Simulation summary

formula  symmetry  case  theory  remark  result  measured
SnSi3O8  Cmmm, No. 65  uniaxially strained by -2.4% along [001], zero transverse strain  rigid-ion Morse (force field)  -  E_strain 9.496 meV per atom; axial stress under uniaxial loading (tensile positive) -14.29 GPa  -
tungsten molybdenum carbide (WMo3C4)  Pmm2, No. 25  -  PBE  -  volume per atom 10.5 A^3/atom  -
AlTaO4 (aluminum tantalate)  P-4m2, No. 115  at p = 8 GPa  PBE  -  computed bandgap 3.08 eV  -
lanthanum platinum arsenide (La3Pt3As4)  I-43d, No. 220  -  r2SCAN  -  volume per atom 22.6 A^3/atom  -
Sc2TaAsN4  P-6m2, No. 187  -  PBE  -  density of states N(E) averaged over approximately EF ± 0.2 eV 0.077 states/eV per atom  -
Hf3CN2  P2/m, No. 10  -  PET-OMAD-S (machine-learned potential)  -  volume per atom 11.6 A^3/atom  -
yttrium indium nitride (YInN2)  P4/mmm, No. 123  -  PBEsol  -  volumetric mass density 7.093 g/cm^3; average nearest-neighbor distance 2.385 Å; cell length a 3.372 Å; c 4.771 Å; average nearest-neighbor distance at the 6-coordinate In site 2.385 Å  -
SnC (tin carbide)  P63mc, No. 186  -  PBE  -  volume per atom 16.4 A^3/atom  -
TiPtS2Se2  C2/m  -  vdW-DF-C09  -  E_form -0.86 eV atom⁻¹  -
kochkarite (PbBi4Te7)  -  -1.5% (0001) biaxial strain  PBE+D3(BJ)  -  effective mass of electrons 0.11 m_0  PbBi4Te7 (P-3m1): electron mass = 0.29 m_e (298 K, effective carrier mass, strongly degenerate n-type, plasma-edge reflectivity)
Si6GeC5  P31m  -2% biaxial strain in the (0001) plane  PBE  -  cell length a 5.485 Å; c 5.339 Å; volumetric mass density 3.596 g/cm^3; average nearest-neighbor distance 1.929 Å; minimum first-shell coordination distance d_min of Ge 2.247 Å; maximum distance from Ge to its first-shell neighbors 2.288 Å  -
TiO2 (titanium dioxide)  P42/nmc, No. 137  -  HSEsol  -  computed bandgap 3.86 eV  TiO2 (phase not stated): band gap = 3.1 eV (298 K)
wurtzite GaSb  P63mc  -  LDA  -  VRH shear modulus G 32.23 GPa; Young's modulus (Voigt–Reuss–Hill average) 80.46 GPa; C11 102.5 GPa; C12 35.55 GPa; C13 21.65 GPa; C33 116.7 GPa  GaSb (sphalerite, F-43m): Young's modulus = 76 GPa; GaSb (zincblende, F-43m): shear modulus = 35.4 GPa (isotropic polycrystal average)
NaSr2SiI  P4mm  +2.25% shear strain between [100] and [001]  PBEsol  without LO-TO splitting  ω_max(Γ) 278 cm⁻¹  -
cubic hafnium(IV) nitride  I-43d, No. 220  -  MACE-MPA-0 (machine-learned potential)  -  minimum optical phonon frequency ω_min at the Γ point (imaginary modes negative) 92.36 cm⁻¹  -
hafnium titanium sulfide (HfTiS4)  P-3m1, No. 164  -1% (0001) biaxial strain  r2SCAN+D3(BJ)  -  volume per atom 20.3 A^3/atom  -
V-Re-Ru compound V2ReRu  Fm-3m, No. 225  -  PBE  -  volumetric mass density 11.69 g/cm^3; average nearest-neighbor distance 2.618 Å; cell length a 6.046 Å; average nearest-neighbor distance at the 8-coordinate V site 2.618 Å  -
niobium molybdenum sulfide (NbMoS4)  -  ultrathin sheet  PBEsol  -  work function Φ 6.06 eV  -
FePdGeSi  P21  on the lattice of FeNiGeSi  PBE  -  average nearest-neighbor distance 2.337 Å; average nearest-neighbor distance at the 13-coordinate Pd site 2.625 Å  -
GeSnI4  -  sheet, -0.75% biaxial strain in its plane  PBE  doubtful  orientationally averaged effective hole mass (harmonic average) 1.226 m_0  -
Fe-Au-Ni compound FeAuNi2  Pmma, No. 51  -  PET-OMat-S (machine-learned potential)  -  VRH shear modulus G 55.45 GPa; Young's modulus (Voigt–Reuss–Hill average) 149.0 GPa; polycrystalline Poisson's ratio ν (Hill average) 0.343; polycrystalline longitudinal sound velocity 4.432 km s⁻¹; polycrystalline shear wave velocity 2.164 km s⁻¹; Debye temperature (elastic) 308.0 K  -
BAs (boron arsenide)  Fmm2, No. 42  -  rev-vdW-DF2  -  volume per atom 18.8 A^3/atom  BAs (F-43m): volume = 13.63 Å³/atom (diffraction)
niobium titanium oxide (NbTiO4)  I-4m2, No. 119  -  PBE  -  volume per atom 12.6 A^3/atom  -
hafnium titanium niobium nitride (Hf2TiNb3N6)  P3m1, No. 156  uniaxially strained by -1.5% along [11-20]  PET-OMAD-S (machine-learned potential)  -  E_strain 2.586 meV per atom; axial stress under uniaxial loading (tensile positive) -5.085 GPa  -